First-principles data

Measurements on SrZn2Sb2 (P-3m1) find a band gap of 0.27 eV (polycrystal, thermal gap from the Seebeck maximum). Within HSE, SrZn2Sb2 in I4/mmm (remark: without spin-orbit coupling) is found to have a theoretical energy band gap of 0.08 eV. Within HSE, KNaLiAs in R3m is found to have a theoretical energy band gap of 0.80 eV. In experiments on LaAlO3 (R-3c), the band gap is 5.6 eV (single crystal, optical measurement). Within r2SCANh, rhombohedral LaAlO3 in R-3c is found to have a theoretical energy band gap of 5.21 eV. CaGe3Te4 in R3m was studied in HSE, where its theoretical energy band gap equals 1.14 eV. Within r²SCAN, SnAgMg in F-43m is found to have a theoretical energy band gap of 0.00 eV. When TiCdO3 (phase not stated) is measured, the band gap is 2.8 eV. Within r2SCANh, TiCdO3 in Pna2_1 is found to have a theoretical energy band gap of 3.73 eV. Within HSE, Tl3InSb2Te2Se4 in P-3m1 is found to have a theoretical energy band gap of 0.54 eV. Experiment gives Fe2Mo3O8 (P63mc) a band gap of 1.0 eV (polar hexagonal A2Mo3O8 (kamiokite type), single crystal, optical transmittance). Fe2Mo3O8 in P63mc was studied in r2SCANh, where its theoretical energy band gap equals 1.13 eV. Within HSE, CdMg3Sb8 in C222 is found to have a theoretical energy band gap of 1.31 eV. Within HSE, Zr2YKTe6 in P-31m is found to have a theoretical energy band gap of 0.81 eV. Within r²SCAN, CaNd3Sc4Te8 in P-3m1 (remark: 4f levels left out) is found to have a theoretical energy band gap of 0.00 eV. Within HSE, Hg2Ga4GeSiP8 in P2 is found to have a theoretical energy band gap of 1.30 eV.